DFT (PBEsol) run on InB2N3 (space group P3m1), substitutional tin impurity at the indium site (Sn_In) (site 2 of 2), 1 in 8 finished: computed energy gap between occupied and unoccupied states = 0.000 eV
WC run on YScB2O6 (space group R-3), neutral missing boron atom (v_B), 40-atom cell finished: total spin magnetic moment of the cell = 3 μ_B, maximum spin magnetic moment on a single atom = 0.570 μ_B
PBE+D3(BJ) run on AgInI4 (space group P2/m), sheet, 3 layers finished: EA = 5.0 eV
DFT (PBE) run on potassium aluminium tetrafluoride(100) surface (space group I-4m2), 7.3 Å film finished: average nearest-neighbour interatomic distance = 1.865 Å, z_max − z_min of the slab's atomic positions = 6.661 Å, minimum atomic pair distance r_min = 1.676 Å
PBE+D3(BJ) run on MgAu2SiS4 (space group Pmn2_1), nanosheet, 1 layer finished: average nearest-neighbour interatomic distance = 2.237 Å, thickness t measured between outermost atomic centres = 5.078 Å, a-axis lattice constant = 6.310 Å, b-axis length = 7.533 Å
DFT (LDA) run on AgInS2 (space group Pna21), (010) surface, 16.3 Å film finished: ionization potential (IP) = 6.0 eV
PBEsol+D3(BJ) run on BiSbSeTe2 (space group R3m), nanosheet, 3 layers (remark: doubtful) finished: ionization potential (IP) = 4.8 eV
r2SCAN+D3(BJ) run on ordered In0.75Ga0.25Se (space group Pm) finished: electron effective mass m* = 0.11 m₀
DFT (LDA) run on LiPSe2 (space group Cc), substitutional iodine impurity at the selenium site (I_Se) (2-fold site), under +2.4% of biaxial strain in the (100) plane (on the ordered crystal's own axes), 1 in 16 (remark: doubtful: it includes the strain energy of another functional's geometry) finished: ΔE_sub = -0.3 eV
DFT (PBE) run on GeSnPCl(11-20) surface (space group R3m), 3.9 Å film finished: ionization potential (IP) = 4.4 eV
HSEsol run on wurtzite boron nitride(10-10) surface, 8.8 Å film finished: computed band-gap energy = 5.1 eV [observed: bulk BN (hexagonal (h-BN), P63/mmc): band gap = 5.8 eV (reflection)]
DFT (LDA) run on HfZrSiGeO8 (space group I-4m2) finished: D_calc = 6.263 g cm⁻³, average nearest-neighbour interatomic distance = 1.757 Å, a-axis lattice constant = 6.591 Å, c lattice constant = 6.084 Å, average distance between Si and its 4 nearest neighbours = 1.637 Å, average distance between Ge and its 4 nearest neighbours = 1.741 Å
HSE06@PBE run on SnSiO4 (space group Pc) finished: computed largest energy gap near the Fermi level = 5.011 eV, computed energy gap between occupied and unoccupied states = 5.011 eV
Stillinger-Weber (force field) run on ordered CdSe0.75S0.25 (space group P-43m) finished: average volume per atom = 27 Å³ per atom
WC run on RuNiSi2(100) surface (space group P2_1), 13.7 Å film finished: electron work function = 4.4 eV
DFT (PBE) run on Ni2B (space group I4/mcm), neutral Ni-on-B antisite, 24-atom cell, B-rich finished: defect formation energy = 2.8 eV
DFT (LDA) run on BaCdAsF(100) surface (space group P4/nmm), 8.8 Å film (remark: doubtful: it includes the strain energy of another functional's geometry) finished: surface energy = 0.7 J/m2
MACE-MPA-0 (machine-learned potential) run on Al (space group Fm-3m), (111) surface, 7.0 Å film finished: surface energy = 0.8 J/m2 [observed: Al (fcc, Fm-3m): mean surface energy = 1.14 J/m²]
SevenNet-0 (machine-learned potential) run on yttrium orthotantalate(100) surface (space group P2_1), 10.3 Å film finished: surface energy = 1.0 J/m2
DFT (PBEsol) run on Ba2Mg (space group I4/mcm) finished: electronic density of states near the Fermi level (within about 0.2 eV) = 1.507 states/eV per atom, Voigt–Reuss–Hill shear modulus = 9.81 GPa, isotropic Young's modulus in the Voigt–Reuss–Hill (VRH) scheme = 24.81 GPa, elastic modulus C11 = 29.09 GPa, elastic modulus C12 = 15.08 GPa, elastic modulus C13 = 11.13 GPa
DFT (PBEsol) run on Ni3Sn4 (space group C2/m) finished: average volume per atom = 17 Å³ per atom [observed: volume = 17.86 Å³/atom (diffraction)]
MACE-MPA-0 (machine-learned potential) run on HfVO4 (space group I-4m2) finished: average volume per atom = 13 Å³ per atom
DFT (PBEsol) run on Sr2RuNbO6(100) surface (space group I4/m), 11.1 Å film finished: electronic density of states near the Fermi level (within about 0.2 eV) = 0.323 states/eV per atom, spin polarisation near the Fermi level = -82.91 %, maximum spin magnetic moment on a single atom = 0.596 μ_B
PET-OMAD-S (machine-learned potential) run on NbW4 (space group I4/mmm) finished: Voigt–Reuss–Hill shear modulus = 103.2 GPa, isotropic Young's modulus in the Voigt–Reuss–Hill (VRH) scheme = 273.6 GPa, elastic modulus C11 = 399.2 GPa, elastic modulus C12 = 195.3 GPa, elastic modulus C13 = 191.8 GPa, elastic modulus C33 = 391.6 GPa
DFT (PBEsol) run on Ta2NbVTeSe7, nanosheet (remark: doubtful) finished: electron work function = 4.9 eV
MACE-MPA-0 (machine-learned potential) run on HfTi3 (space group P4/mmm), (110) surface, 6.4 Å film finished: surface energy = 1.5 J/m2
DFT (PBE) run on MgHg2S2Se(11-20) surface (space group P3m1), 4.3 Å film finished: ionization potential (IP) = 5.9 eV
MACE-MPA-0+D3(BJ) (machine-learned potential) run on indium monoantimonide (space group P3m1), substitutional lead impurity at the indium site (Pb_In), 1 in 18 finished: ΔE_sub = 0.7 eV
DFT (PBEsol) run on MgCuAl2 (space group Cmcm), (001) surface, 10.7 Å film finished: surface energy = 1.6 J/m2
DFT (PBE) run on chromium(IV) oxide, (001) surface slab, about 7 Å thick, with S for the outermost O finished: total magnetic moment per atom = 0.7 μB/atom
DFT (PBEsol) run on Hf2Zr2CN2 (space group R3m), neutral missing hafnium atom (v_Hf) (6-fold site), 28-atom cell finished: electronic density of states near the Fermi level (within about 0.4 eV) = 0.462 states/eV per atom
DFT (PBEsol) run on Sc2InCu3O6 (space group C2/m) finished: highest Gamma-point phonon wavenumber of the calculated cell = 678.8 cm⁻¹, E_mix (ref. ScCuO2 and InCuO2, both R-3m) = 22.59 meV/atom